Calculated properties

Li5OBr3 (#123) by r²SCAN → atomic volume 16.2 Å³ per atom
Li3NbO4 (#42) by r²SCAN+rVV10 → atomic volume 8.9 Å³ per atom [experiment: Li3NbO4 (C2/m): volume 9.39 Å³/atom (20 K, diffraction)]
CsRuPt3P2 (#38) by r²SCAN → atomic volume 20.6 Å³ per atom
ScZrC2 (#166) by r²SCAN → atomic volume 13.0 Å³ per atom
CuP4S3I (#2) by r²SCAN+rVV10 → atomic volume 24.9 Å³ per atom
YbGa (#63) by r²SCAN → atomic volume 24.0 Å³ per atom [experiment: YbGa (P4/mmm): volume 22.97 Å³/atom (diffraction)]
LaInH6 (R-3) by r²SCANh → atomic volume 10.6 Å³ per atom
In2TeSe2 (#160) by r²SCAN+rVV10 → atomic volume 29.2 Å³ per atom
Na2H(OH) (#11) by r²SCAN+rVV10 → atomic volume 11.5 Å³ per atom
Na5AgTe3 (P3m1) by PBEsol → atomic volume 29.7 Å³ per atom
SrS3 (P-421m) by HSE06 → atomic volume 22.5 Å³ per atom
ScNi2Pd2H4 (#12) by r²SCAN → atomic volume 8.8 Å³ per atom
Mg5CuHg3 (#162) by r²SCAN → atomic volume 19.4 Å³ per atom
Hg2MoO4·H2O (#15), no spin by r²SCAN+rVV10 → atomic volume 14.8 Å³ per atom
NbO2 (#60) by PBEsol → atomic volume 11.6 Å³ per atom [experiment: NbO2 (I41/a): volume 11.72 Å³/atom (diffraction)]
BaSm2NiO5 (#71) by r²SCAN → atomic volume 14.3 Å³ per atom [experiment: volume 14.36 Å³/atom (diffraction)]
orthorhombic CaZrO3 by PBEsol → atomic volume 12.7 Å³ per atom [experiment: volume 12.87 Å³/atom (diffraction)]
MgTiH4 (#166) by r²SCAN → atomic volume 7.7 Å³ per atom
Rb4Au3H (#229) by r²SCAN+rVV10 → atomic volume 31.5 Å³ per atom
K2Sr2PbO5 (#12) by r²SCAN → atomic volume 16.6 Å³ per atom
ZrSi (#225) by r²SCAN → atomic volume 19.7 Å³ per atom [experiment: ZrSi (Cmcm): volume 17.49 Å³/atom (diffraction)]
CaCdO2 (#166) by r²SCAN → atomic volume 13.3 Å³ per atom
CaLa2S4 (#9) by r²SCAN+rVV10 → atomic volume 23.3 Å³ per atom
InMo2S4 (R-3m) by r²SCAN → atomic volume 19.8 Å³ per atom